First-principles data

[HSE06+D3(BJ)] tetragonal rutile SnO2: calculated band gap = 2.76 eV; vs measured: band gap 3.6 eV (tetragonal)
[PBEsol] α-Sn, +1.2% equibiaxial strain in (111): calculated band gap = 0.00 eV; vs measured: unstrained Sn (α, Fd-3m): band gap 0.0 eV (300 K)
[HSE06] rock-salt CaSe, uniaxial strain ε = +2.25% along [001]: calculated band gap = 3.06 eV; vs measured: unstrained CaSe (NaCl structure, Fm-3m): band gap 3.85 eV (2 K, indirect, X-Gamma)
[PBE0@PBE] rock-salt NaF: calculated band gap = 9.29 eV; vs measured: band gap 11.5 eV (approximate value)
[WC] trigonal B2NP [P3m1], uniaxial strain ε = +0.8% along [1-100]: calculated band gap = 0.17 eV
[PBEsol] tetragonal ordered Ta0.25Nb0.75 [P4/mmm]: calculated band gap = 0.00 eV
[HSE06@PBE] scheelite SrWO4 [I41/a]: calculated band gap = 6.21 eV
[PW91] β-AgI [P6_3mc]: calculated band gap = 1.55 eV; vs measured: band gap 2.8 eV (wurtzite, 300 K)
[PBE] B4 ZnO, (0001) in-plane biaxial strain of +1.6%, no out-of-plane cell relaxation: calculated band gap = 0.79 eV; vs measured: unstrained ZnO (P63mc): band gap 3.2 eV (300 K)
[r2SCAN] zinc-blende ZnS, +1.5% equibiaxial strain in (001): calculated band gap = 2.58 eV; vs measured: unstrained ZnS (sphalerite, F-43m): band gap 3.54 eV (298 K)
[r2SCAN] orthorhombic Cu2MoTi [Pmmm]: calculated band gap = 0.00 eV
[PBEsol] A15 V3Ge [Pm-3n]: calculated band gap = 0.00 eV; vs measured: band gap 0 eV (a metal, no gap)